| formula | symmetry | case | theory | result | experimental value |
|---|---|---|---|---|---|
| monoclinic WAlO₄ | C2/m, no. 12 | - | r²SCAN+rVV10 | calculated smallest direct gap 1.448 eV | - |
| InGa3Al2N6 | P31m | (10-10) surface, 9.6 Å film | LDA | calculated smallest direct gap 1.879 eV | - |
| monoclinic Ca₂PbSnO₆ | P2₁/c, no. 14 | - | HSEsol | calculated smallest direct gap 2.760 eV | - |
| trigonal SnO₂ | P-3m1, no. 164 | two-dimensional structure, 3 layers thick | HSE06@PBE | calculated smallest direct gap 4.093 eV | bulk SnO2 (P42/mnm): band gap 3.64 eV |
| Ca2CdI6 | C2/m | sheet, 3 layers | HSE06+D3 | calculated smallest direct gap 3.680 eV | - |
| tetragonal Cs₂OsO₂Cl₄ | I4/mmm, no. 139 | (100) slab, 3.6-Å-thick slab | HSE06 | calculated smallest direct gap 3.521 eV | - |
| tetragonal BaWO₄ | - | (001) slab, 6.3-Å-thick slab | HSE06@PBE | calculated smallest direct gap 6.454 eV | - |
| monoclinic ordered Cs₀.₄Li₀.₆I | C2/m, no. 12 | (010) slab, 4.7-Å-thick slab | r2SCAN | calculated smallest direct gap 4.870 eV | - |
| trigonal As₂Se₃ | P-3m1, no. 164 | two-dimensional structure, 2 layers thick | HISS | calculated smallest direct gap 1.369 eV; hole mass (harmonic mean over directions) 0.319 m_e | bulk As2Se3 (phase not stated): smallest direct gap 2.0 eV (single crystal, 300 K, optical absorption) |
| trigonal Cs₂PbF₆ | P-3m1, no. 164 | - | r2SCAN | calculated smallest direct gap 4.598 eV | - |
| BaO | - | (10-10) film, about 8 Å thick, with Pb for the outermost Ba | r2SCAN | calculated smallest direct gap 1.880 eV | - |
| KCdBiCl6 | P312 | (11-20) surface, 13.8 Å film | AM05 | calculated smallest direct gap 3.332 eV | - |
| monoclinic HfSSe | P2₁/m, no. 11 | - | HSE06+D3(BJ) | calculated smallest direct gap 1.509 eV; median energy of the optical transitions 5.064 eV | - |
| SrCa5Se6 | C2/m | (010) surface, 12.6 Å film | HISS | calculated smallest direct gap 3.121 eV | - |
| K2Ag2GeSe4 | Fddd | (010) surface, 13.7 Å film | PBEsol+D3(BJ) | calculated smallest direct gap 1.280 eV | - |
| monoclinic KSnH | P2₁/m, no. 11 | (010) slab, 9.2-Å-thick slab | sX-LDA | calculated smallest direct gap 0.480 eV | - |
| wurtzite AlAs | - | - | r2SCAN | calculated smallest direct gap 2.291 eV | AlAs (zinc blende, F-43m): smallest direct gap 3.03 eV (300 K) |
| K2S3 | Cmc21 | (100) surface, 14.3 Å film | r2SCAN | calculated smallest direct gap 1.671 eV | - |
| scheelite-type CaMoO₄ | - | - | LDA | calculated smallest direct gap 3.228 eV | band gap 3.87 eV (powder, optical band gap) |
| monoclinic Cs₂Al₂P₂S | C2/m, no. 12 | (010) slab, 5.9-Å-thick slab | HSE06 | calculated smallest direct gap 2.104 eV | - |
| hexagonal LiAgC₂ | P-6m2, no. 187 | (11-20) slab, 7.5-Å-thick slab | HISS | calculated smallest direct gap 2.614 eV | - |
| tetragonal SrZnF₄ | I4₁/a, no. 88 | (001) slab, 8.7-Å-thick slab | HSE06 | calculated smallest direct gap 7.237 eV | - |
| Cs2Cd2SnTe4 | C2/m | (010) surface, 9.3 Å film | HSE06 | calculated smallest direct gap 1.836 eV | - |
| trigonal La₂GeI₂ | P-3m1, no. 164 | two-dimensional structure, 2 layers thick | HISS | calculated smallest direct gap 0.913 eV; hole mass (harmonic mean over directions) 0.610 m_e | - |